DFT results

With MACE-MPA-0 (machine-learned potential), we obtain for rhombohedral SnMg₂GeO₆ (R3, No. 146) a C44 of 69.00 GPa, a polycrystalline Poisson's ratio ν (Hill average) of 0.272, a polycrystalline longitudinal elastic wave velocity v_l of 7.092 km s⁻¹, a speed of sound (shear waves, polycrystal) of 3.968 km s⁻¹ and a θ_D^el of 593.0 K.

With r2SCAN, we obtain for cubic MnAu intermetallic (Pm3̄m, No. 221) (remark: not the ground state) a V/N of 16.5 Å3/atom.

Calculations on Ir3CoO6 (Cmmm) with PBE+U yield a magnetic moment per atom of 0.26 μB/atom.

With PBE, we obtain for trigonal Al₃PAsSb (P3m1, No. 156) a speed of sound (shear waves, polycrystal) of 3.267 km s⁻¹ and a θ_D^el of 371.1 K.

With PBEsol, we obtain for tetragonal YSc₃GaN₅ (yttrium scandium gallium nitride) (I4mm, No. 107) (remark: doubtful: the gap is so narrow that the bands may be crossed or inverted) a theoretical band-gap energy of 0.05 eV.

Experimentally, unstrained Se (trigonal, P3121) has a highest zone-centre phonon of 233 cm⁻¹ (vibrational spectroscopy). With optB88-vdW, we obtain for t-Se (+1.6% biaxial (0001) strain at constant perpendicular cell length) (remark: without LO-TO splitting) a highest phonon wavenumber at q = 0 (without LO–TO splitting) of 197 cm-1.

Calculations on monoclinic Cd₆S₃Se₂Te (Cm, No. 8) with PET-OMat-S (machine-learned potential) yield a lowest zone-center optical phonon frequency (negative if imaginary) of 31.11 cm-1.

Calculations on hexagonal WMoSe₄ (tungsten molybdenum selenide) (P6̄m2, No. 187) (+0.75% equibiaxial strain in (0001)) with PBE+D3(BJ) yield a lowest zone-center optical phonon frequency (negative if imaginary) of 27.82 cm-1.

With rev-vdW-DF2, we obtain for rhombohedral Al₅P₂As₃ (R3m, No. 160) a hole effective mass (harmonic mean over directions) of 0.305 m0, a Voigt–Reuss–Hill shear modulus of 43.33 GPa, a Hill Young's modulus E_H of 108.6 GPa, a C11 of 139.2 GPa and a C12 of 44.66 GPa.

With PBEsol, we obtain for Li2WO3 (C2/c) an electronic density of states near the Fermi level (within about 0.4 eV) of 0.224 states/eV per atom.

With LDA (VWN), we obtain for zinc-blende AlP (F4̄3m, No. 216) (remark: doubtful: it includes the strain energy of another functional's geometry) a ΔE relative to the WZ phase of -3.72 meV/atom.

Calculations on rhombohedral PbZnTe₂ (lead zinc telluride) (R3̄m, No. 166) (same cell size and shape as PbCdTe₂) with LDA (remark: doubtful) yield an electronic density of states near the Fermi level (within about 0.2 eV) of 0.153 states/eV per atom.